## Cl₆GaSc (R3)
revPBE results
remark: doubtful: it includes the strain energy of another functional's geometry
formation energy: -1.62 eV per atom

## B2NAs (R3m)
PET-OMAD-S (machine-learned potential) results
formation energy: 0.04 eV per atom

## CaHfO₆PbSn (F4̄3m)
SevenNet-0 (machine-learned potential) results
formation energy: -2.36 eV per atom

## Nb₃NiSi₄ (Pm)
DFT (PBE) results
remark: doubtful: it includes the strain energy of another functional's geometry
formation energy: -0.42 eV per atom

## Hf₂NiSi₄Ta (Pm)
DFT (PBE) results
formation energy: -0.50 eV per atom

## Ta3Nb2C5 (C2/m)
MACE-MPA-0 (machine-learned potential) results
formation energy: -0.61 eV per atom

## elpasolite cesium sodium lanthanum chloride (Fm3̄m)
DFT (PBE) results
formation energy: -2.19 eV per atom
lab value: formation enthalpy -2391 kJ/mol (ideal cryolite (elpasolite), cubic, single crystal, 298 K, solution calorimetry with thermochemical cycle)

## Bi2InSbSe6, sheet
r²SCAN+D3(BJ) results
remark: doubtful: it includes the strain energy of another functional's geometry
formation energy: -0.40 eV per atom

## AlCoIr₂ (P3m1)
DFT (PBE) results
remark: doubtful: it includes the strain energy of another functional's geometry
formation energy: -0.14 eV per atom

## CSiSn₂ (P3m1)
DFT (PBEsol) results
formation energy: 0.50 eV per atom

## O₆SnSr₂Zr (P4/mmm)
DFT (r2SCAN) results
formation energy: -3.05 eV per atom

## GaLu₅N₈Y₂ (P4/mmm)
PET-OMat-S (machine-learned potential) results
formation energy: -1.61 eV per atom

## cubic perovskite lead zirconate
vdW-DF-C09 results
formation energy: -2.70 eV per atom

## Sr2HfZrO6 (P4/mmm)
revPBE results
remark: doubtful: it includes the strain energy of another functional's geometry
formation energy: -3.10 eV per atom

## PbSb₄Te₇ (P3̄m1)
PBE+D3(BJ) results
formation energy: -0.16 eV per atom

## MgZnO2 (P3m1)
DFT (r2SCAN) results
formation energy: -2.30 eV per atom